Calculated properties

According to r²SCAN0, anatase hafnia (at 12 GPa) has a computed minimum direct band gap of 7.651 eV. Experiment gives HfO2 (phase not stated) at ambient pressure a smallest direct gap of 5.9 eV.

According to DD-RSH-CAM, LiTiPdIn (F-43m, no. 216) has a computed minimum direct band gap of 1.189 eV.

At the HISS+SOC level, BaSr2Cd2O5 (C2/m, no. 12) shows a computed minimum direct band gap of 4.081 eV.

At the LDA level, Cs2Na2SeTe (P4mm, no. 99) shows a computed minimum direct band gap of 2.111 eV.

At the HSE06+D3 level, α-nitrogen (Pa-3, no. 205) (at 1.5 GPa) shows a computed minimum direct band gap of 9.272 eV. Experimentally, N2 (Pa-3) has an optical gap of 8.5 eV (film, 6 K, VUV absorption).

According to LDA (VWN), CdZnGa4O8 (R3m, no. 160) has a computed minimum direct band gap of 0.912 eV.

According to r²SCANh, Cu2Ga2STe3 (C2) (+1.8% shear strain between [100] and [010]) has a computed minimum direct band gap of 1.413 eV, a strain energy per atom of 1.081 meV per atom and a shear component of the stress tensor of 0.774 GPa.

According to HSE06, GaAl2N3 (I-4m2, no. 119) (+2.4% uniaxial strain along [100], other dimensions held) has a computed minimum direct band gap of 4.296 eV. When GaAl2N3 (alloy, P63mc) is measured, the band gap is 4.87 eV (film, optical transmittance and reflectance).

At the HSE06 level, MgGa2SiN4 (I-42m, no. 121) (at 6 GPa) shows a computed minimum direct band gap of 4.626 eV.

According to HSE06, YAgSeS (P3m1, no. 156) (+0.5% biaxial strain in the (0001) plane) has a computed minimum direct band gap of 2.657 eV.

At the TASK level, Cs3RbAs4H4 (P1, no. 1) (at 1 GPa) shows a computed minimum direct band gap of 1.835 eV.

At the HSE06 level, CdZn2In2O6 (R3m) (at 5 GPa) shows a computed minimum direct band gap of 2.129 eV.

According to PBEsol, Bi2S3 (bismuth(III) sulfide) (R-3c, no. 167) has a computed minimum direct band gap of 1.326 eV. In experiments on Bi2S3 (Pnma), the smallest direct gap is 1.7 eV (electrodeposited film).

According to TASK, RbBeCl3 (Cmc2_1, no. 36) (+2.4% uniaxial strain along [001], other dimensions held) has a computed minimum direct band gap of 8.930 eV.

At the DD-RSH-CAM level, Rb2Na2STe (P4mm, no. 99) shows a computed minimum direct band gap of 3.571 eV.

At the HSE06 level, CaBiO3 (R3) (at 5 GPa) shows a computed minimum direct band gap of 3.445 eV.